First-principles data

formula, space group, case, observed, method, remark, result
RbKBr2F2, Cmcm, +3% biaxial strain in the (100) plane, -, DFT-PBEsol, -, static dielectric constant κ 14.2
B19 IrW, "Pmma, #51", +1.5% biaxial strain in the (100) plane, -, SCAN, -, electronic DOS in a window of about ±0.2 eV centered on the Fermi energy 0.593 states/eV per atom; Fermi velocity averaged over the Fermi surface 5.790 10⁵ m/s; E_strain 14.41 meV/atom; half-trace of the in-plane stress tensor (compression negative) 10.61 GPa
SnGaHf4N2, "P-6m2, #187", -, -, DFT-PBEsol, -, elastic tensor component C33 274.4 GPa; elastic tensor component C44 113.8 GPa; ν_VRH 0.256; longitudinal wave velocity of the polycrystalline aggregate 4.921 km/s; polycrystalline transverse sound velocity 2.820 km/s; θ_D from the mean sound velocity 372.6 K
ZnAs2, "Pna21, #33", -, -, PET-MAD-S 1.6 (machine-learned potential), -, lowest ω_opt(Γ) (< 0 if imaginary) 58.19 1/cm
B2NP, "P-4m2, #115", at 2 GPa, -, PBE0, -, calculated band gap E_g 2.10 eV
Zn5SSe3Te, "R3m, #160", -, -, DFT-r2SCAN, without LO-TO splitting, top zone-centre optical mode 319 1/cm
CuBeP, "F-43m, #216", -, -, DFT-PBEsol, -, atomic volume 12.4 Å3/atom
zinc-blende CdS, "F-43m, #216", -1% uniaxial strain along [001], unstrained CdS (F-43m): volume = 24.81 Å³/atom (diffraction), r2SCAN+D3(BJ), -, atomic volume 24.9 Å3/atom
Mg2GeO4, "Imma, #74", at 16 GPa, "Mg2GeO4 (Fd-3m) at ambient pressure: refractive index = 1.769 (powder, at 589 nm, grain immersion in white light)", DFT-PBEsol, -, lowest ω_opt(Γ) (< 0 if imaginary) 157.3 1/cm; average electronic part of the relative permittivity 3.373; long-wavelength refractive index n_∞ averaged over polarisation directions 1.837
Mg3PbSe4, I-42m, -, -, DFT-PBEsol, -, B_0 43 GPa
Cs2PbCl4Br2, I4/mmm, -, -, DFT (LDA), -, ΔE_f -1.57 eV per atom
Mn3Al2Hf, "P4/mmm, #123", -, -, DFT (LDA), doubtful: it relaxed to a cell whose proportions differ from the given one's by over 8%, magnetic moment per atom 0.72 μB per atom
NbScC2, "R-3m, #166", on the lattice of TiNbC2, -, DFT-HSE06, -, calculated band gap E_g 0.00 eV
Be4SeO7, F-43m, on the lattice of Be4TeO7, -, PBEsol+D3, -, calculated band gap E_g 0.00 eV
TaSb2, "I4/mmm, #139", -, -, DFT-r2SCAN, -, atomic volume 21.4 Å3/atom
Cu4Ti3Si2, "P-62m, #189", on the lattice of Ti3Cu4Ge2, -, r2SCAN+SOC, -, electronic DOS in a window of about ±0.2 eV centered on the Fermi energy 0.468 states/eV per atom
Cu2MgTiS2Se2, Fmm2, -, -, r2SCANh, -, calculated band gap E_g 1.60 eV
beta1-Ni3Si, -, -, formation enthalpy = -0.386 eV/atom (298 K), DFT-HSE06, doubtful: it includes the strain energy of another functional's geometry, ΔE_f -0.40 eV per atom
CdGaZn2Li, "I-4m2, #119", -, -, AM05, -, electronic DOS in a window of about ±0.2 eV centered on the Fermi energy 0.426 states/eV per atom
VPt, P4/mmm, -, -, PBEsol+DMFT, -, maximum long-time d-shell magnetic moment in the paramagnetic phase 0.350 Bohr magnetons; maximum instantaneous local moment of a d shell 1.941 Bohr magnetons; quasiparticle mass enhancement 1.397
Sn2ZrTiS4Se4, C2/m, -, -, r2SCAN+D3(BJ), -, calculated density 4.791 g cm⁻³; mean nearest-neighbour distance 2.551 Å; unit cell dimension a 12.11 Å; cell parameter along the b axis 7.324 Å; c-axis lattice parameter 8.687 Å; cell angle beta (conventional cell) 132.4 °
Cu3Au-type Ni3Mn, -, +0.8% biaxial strain in the (001) plane, -, DFT-PBEsol, without LO-TO splitting, top zone-centre optical mode 299 1/cm
Be4Te3O, "P-43m, #215", -, -, DFT-HSE06, -, atomic volume 17.4 Å3/atom
VAg3S3Se, "R3m, #160", -, -, rMS-RPBEl, -, atomic volume 27.7 Å3/atom